DFT results

We ran DFT-PBE on a neutral vacant silicon site (Va_Si) (next to 3 Mo, 5 Si and 2 W) in MoSi6W2 (C2/m, #12) (27 atoms/cell) and found that its mean outward shift of the defect site's first shell of neighbours is -0.021 Å and its largest shift of a host atom is 0.115 Å.

We ran PET-OMat-S (machine-learned potential) on CHfNTi (P4/mmm, #123) and found that its volume is 11.1 Å³ per atom.

When the (11-20) surface of GaAl4P3As2 (R3m) (7.9 Å film) is calculated with WC, the theoretical smallest direct gap is 1.408 eV.

We ran DFT (r2SCAN) on the (100) surface of LaCuOSe (P4/nmm) (6.0 Å film) and found that its mean distance to the nearest neighbour is 2.330 Å, its distance between the film's outermost nuclei is 4.384 Å and its shortest distance between two atoms is 2.253 Å.

When silver(I) nitrite (Imm2, #44) is calculated with r²SCAN+D3(BJ), the lattice constant a is 3.191 Å, the lattice constant b is 6.324 Å and the lattice constant c is 5.123 Å. As measured, it has a = 3.528, b = 6.172, c = 5.181 Å (diffraction, on the paper's own axes).

When the (11-20) surface of WMoB4 (R3m) (9.0 Å film) is calculated with DFT-PBE, the density of states within about 0.2 eV of the Fermi level is 0.409 states/eV per atom.

When a (0001)-oriented ilmenite lithium metaniobate surface (14.2 Å thick) is calculated with DFT (r2SCAN), the electron affinity is 2.57 eV. In experiments on LiNbO3 (R3c), the electron affinity is 1.5 eV.

When D0c AlPt3 is calculated with DFT-PBEsol, the volume is 14.5 Å³ per atom.

We ran DFT-PBE on Ge2Se3S (P1) and found that its mean electron effective mass is 0.34 electron masses.

When a (0001)-oriented hexagonal lanthanum trichloride surface (P63/m, #176) (6.6 Å thick) is calculated with DFT (r2SCAN), the ionization potential is 7.17 eV.

We ran DFT (r2SCAN) on a neutral Si-on-Co antisite (next to 6 Co, 3 Ge and 4 Si) in Co2GeSi (P21) (32-atom cell) and found that its theoretical gap between filled and empty levels is 0.000 eV.

We ran HSEsol on a sheet of molybdenum(IV) telluride (remark: doubtful: this k-mesh is coarse for a metal) and found that its work function is 4.43 eV.

When a (100)-oriented As2Ga3P surface (Imm2, #44) (3.9 Å thick) is calculated with HSE03, the electron affinity is 3.49 eV.

We ran DFT-PBEsol on a (10-10)-oriented C2SiZr surface (P63mc, #186) (8.5 Å thick) and found that its electron affinity is 2.95 eV.

We ran DFT-PBEsol on a (10-10)-oriented wurtzite cadmium(II) telluride surface (P63mc, #186) (15.7 Å thick) and found that its electron affinity is 3.89 eV. In experiments on CdTe (F-43m), the electron affinity is 4.28 eV (p-type).

We ran DFT-PBEsol on InO3Sc (R3c, #161) and found that its shear modulus (Hill average) is 70.87 GPa, its Young's modulus (Hill average) is 187.9 GPa, its elastic constant C11 is 299.0 GPa, its elastic constant C12 is 158.6 GPa and its elastic constant C13 is 123.4 GPa.

We ran DFT (r2SCAN) on a (110)-oriented NbRu2Ti surface (P4/mmm, #123) (6.5 Å thick) and found that its work function is 4.58 eV.

When a neutral interstitial boron atom (B_i) in Ge2Hf3 (P4/mbm, #127) (hafnium-rich, 30 atoms/cell) is calculated with PET-OMat-S (machine-learned potential), the formation energy is -0.06 eV.

When a neutral vacant silicon site (Va_Si) (4-fold site) in Pt2Si2Y (P4/nmm, #129) (30-atom host supercell, chemical potentials taken from the elemental phases) is calculated with SevenNet-0 (machine-learned potential), the formation energy is 1.07 eV.

We ran DFT (r2SCAN) on Ni5Y (P6/mmm, #191) and found that its density of states within about 0.4 eV of the Fermi level is 0.856 states/eV per atom, its spin polarisation near the Fermi level is -48.95 % and its largest spin moment on one atom is 0.445 μB.

When a (100)-oriented CoSiTi surface (Pnma, #62) (9.2 Å thick) is calculated with DFT (r2SCAN), the work function is 4.91 eV.

When a (010)-oriented O4SnTi surface (Cmmm, #65) (10.1 Å thick) is calculated with hybrid DFT (HSE06), the electron affinity is 5.18 eV.

We ran PET-MAD-S 1.6 (machine-learned potential) on a neutral Ge-on-Se antisite in SnGe2SeTe2 (P3m1) (24-atom cell, from the pure elements) and found that its formation energy is 1.66 eV.

When a sheet of HfSSe (P2/m, #10) (1L) is calculated with DFT-PBEsol, the electron affinity is 5.24 eV.